{"compound": "CoCu", "space_group": "P-6m2", "method": "PBE", "remark": "doubtful: it includes the strain energy of another functional's geometry", "formation energy [eV/atom]": 0.18}
{"compound": "Li2N2S3O3", "space_group": "C2", "system": "-1% uniaxial strain along [100]", "method": "LDA", "longest distance from Li to its first shell of neighbours [Å]": 2.234, "mean transverse strain [%]": 0.234}
{"compound": "α-magnesium dichloride", "space_group": "R-3m", "method": "r2SCAN", "remark": "doubtful", "hole mass (harmonic mean over directions) [m_e]": 1.268}
{"compound": "InAuSb2", "space_group": "P-4m2", "method": "PBE", "lowest optical phonon at the zone centre (negative if imaginary) [cm⁻¹]": 32.47}
{"compound": "ordered Si1.5Ge1.5N4", "space_group": "R3", "method": "r2SCAN", "remark": "doubtful", "hole mass (harmonic mean over directions) [m_e]": 1.510}
{"compound": "VZn2Al", "space_group": "P4/mmm", "system": "-1% biaxial strain in the (100) plane", "method": "PBEsol", "volume [Å³/atom]": 13.3}
{"compound": "ZrP", "space_group": "Fm-3m", "system": "at 7.5 GPa", "method": "LDA", "remark": "without LO-TO splitting", "highest zone-center phonon frequency [cm-1]": 368}
{"compound": "lead(II) tungstate (PbWO4)", "space_group": "I41/amd", "method": "r2SCAN", "mean electron effective mass [m_e]": 0.90}
{"compound": "ordered MgS0.2Te0.8", "space_group": "R3m", "method": "PBEsol", "hole mass (harmonic mean over directions) [m_e]": 0.473}
{"compound": "Ta2Nb2C2TeS", "space_group": "Pmm2", "system": "+3% uniaxial strain along [010]", "method": "PBE", "volume [Å³/atom]": 15.1}
{"compound": "In6Se5S", "system": "ultrathin sheet, +2% uniaxial strain along a shortest lattice vector", "method": "r2SCAN+D3(BJ)", "mean electron effective mass [m_e]": 0.20}
{"compound": "anhydrous lithium hydroxide (LiOH)", "space_group": "P4/nmm", "system": "-2.4% uniaxial strain along [110]", "method": "PBE+D3(BJ)", "energy relative to the unstrained cell [meV/atom]": 1.456, "uniaxial stress, positive in tension [GPa]": -1.944}
{"compound": "KBiO2", "space_group": "R-3m", "system": "at 2.5 GPa", "method": "PBE+D3", "remark": "doubtful", "hole mass (harmonic mean over directions) [m_e]": 2.232}
{"compound": "Li2TaNbO6", "space_group": "Amm2", "system": "+4.5% biaxial strain in the (100) plane, other dimensions held", "method": "PBE", "remark": "doubtful", "mean electron effective mass [m_e]": 3.06}
{"compound": "Mg2Au3Zn", "space_group": "R-3m", "method": "PBE", "remark": "without LO-TO splitting", "highest zone-center phonon frequency [cm-1]": 281}
{"compound": "bct Sn", "space_group": "I4/mmm", "system": "+2.4% biaxial strain in the (110) plane", "method": "LDA", "calculated band gap [eV]": 0.00, "measured": "unstrained Sn (α): band gap 0.0 eV (0 K, direct)"}
{"compound": "51R-carborundum", "system": "-0.75% uniaxial strain along [0001]", "method": "PBEsol", "energy relative to the unstrained cell [meV/atom]": 0.978, "uniaxial stress, positive in tension [GPa]": -4.053}
{"compound": "K2Ni6O7", "space_group": "P42/mnm", "method": "PBE+U", "lattice constant a [Å]": 9.357, "lattice constant c [Å]": 4.173}
{"compound": "Al3B5N8", "space_group": "Pmm2", "system": "at 4 GPa", "method": "rev-vdW-DF2", "calculated band gap [eV]": 2.38}
{"compound": "In4GaP4As", "space_group": "Imm2", "method": "LDA", "volume [Å³/atom]": 24.3}
{"compound": "Pb2ZrTaO6", "space_group": "Fm-3m", "method": "PBEsol", "volume [Å³/atom]": 13.7}
{"compound": "PbZnS2", "space_group": "P63mc", "system": "on the lattice of PbZnSe2", "method": "rVV10", "mean electron effective mass [m_e]": 0.36}
{"compound": "Hf2TiN3", "space_group": "Immm", "system": "+1.6% biaxial strain in the (001) plane", "method": "PBE", "volume [Å³/atom]": 11.3}
{"compound": "Sn2NBr", "system": "ultrathin sheet, +0.8% uniaxial strain in its plane, at right angles to a shortest lattice vector", "method": "WC", "ionization energy [eV]": 5.59}
{"compound": "AuBi4", "space_group": "Ccce", "method": "LDA", "calculated band gap [eV]": 0.00}
{"compound": "Ho2CrAs2", "space_group": "P3m1", "method": "PBE", "volume [Å³/atom]": 21.6}
{"compound": "ordered Ga0.25Al0.75N", "space_group": "P3m1", "system": "+0.8% uniaxial strain along [0001]", "method": "PET-MAD-S 1.6+D3(BJ) (machine-learned potential)", "energy relative to the unstrained cell [meV/atom]": 0.683, "uniaxial stress, positive in tension [GPa]": 2.650}
{"compound": "NbSnS3Se", "space_group": "P3m1", "method": "PBE+D3(BJ)", "density [g/cm³]": 5.079, "mean distance to the nearest neighbour [Å]": 2.549, "lattice constant a [Å]": 3.546, "lattice constant c [Å]": 11.62, "mean distance from the Nb site to its 6 nearest neighbours [Å]": 2.511}
{"compound": "Ca2Mn5Co12", "space_group": "R-3m", "method": "PBE", "formation energy [eV/atom]": 0.12}
{"compound": "MAB phase Mo2AlB2", "space_group": "Cmmm", "method": "PBEsol", "density of states within about 0.2 eV of the Fermi level [states/eV per atom]": 0.389, "shear modulus (Hill average) [GPa]": 144.1, "Young's modulus (Hill average) [GPa]": 362.7, "Poisson's ratio (Hill average)": 0.258, "longitudinal speed of sound in a polycrystal [km/s]": 7.781, "transverse speed of sound in a polycrystal [km/s]": 4.442}
{"compound": "wurtzite cadmium(II) telluride", "method": "PBE+D3(BJ)", "volume [Å³/atom]": 35.2, "measured": "CdTe (F-43m): volume 34.01 Å³/atom (diffraction)"}
{"compound": "Ta3NbC4", "space_group": "C2/m", "system": "+1.6% uniaxial strain along [010]", "method": "LDA", "calculated band gap [eV]": 0.00}